Computed values

We ran r²SCAN on an As dopant on a S site (As(S)) (next to 2 Cu and 2 Zr) in a sheet of Cu2S3Zr (1-in-18 replacement) and found that its lattice parameter along the a axis is 3.643 Å, its cell length b is 11.02 Å, its vertical distance between the top and bottom atoms is 3.259 Å, its avg. dopant–NN distance (4 neighbors) is 2.534 Å and its areal strain based on area per atom is -0.065 %. When a Sb dopant on a Se site (Sb(Se)) (next to 2 Hg and 2 Zn) in HgSSe2Zn2 (Cm, no. 8) (1-in-12 replacement) is calculated with r²SCAN, the lattice parameter along the a axis is 13.57 Å, the cell length b is 3.980 Å, the c-axis length is 5.846 Å, the avg. dopant–NN distance (4 neighbors) is 2.643 Å and the relative change in volume per atom is 1.020 %. As measured, Co3V (Pm-3m) has a = 3.564 Å (polycrystal, X-ray diffraction). We ran GGA-PBEsol on L12 Co3V and found that its lattice parameter along the a axis is 3.466 Å, its D_calc is 9.083 g/cm3, its nearest-neighbor distance averaged over all atoms is 2.451 Å and its minimum nearest-neighbour distance is 2.451 Å. We ran r²SCAN on a La dopant on a Ba site (La(Ba)) in AuBaMg (P-6m2, no. 187) (1-in-8 replacement) and found that its lattice parameter along the a axis is 4.794 Å, its c-axis length is 4.606 Å, its avg. dopant–NN distance (12 neighbors) is 3.485 Å and its relative change in volume per atom is -3.082 %.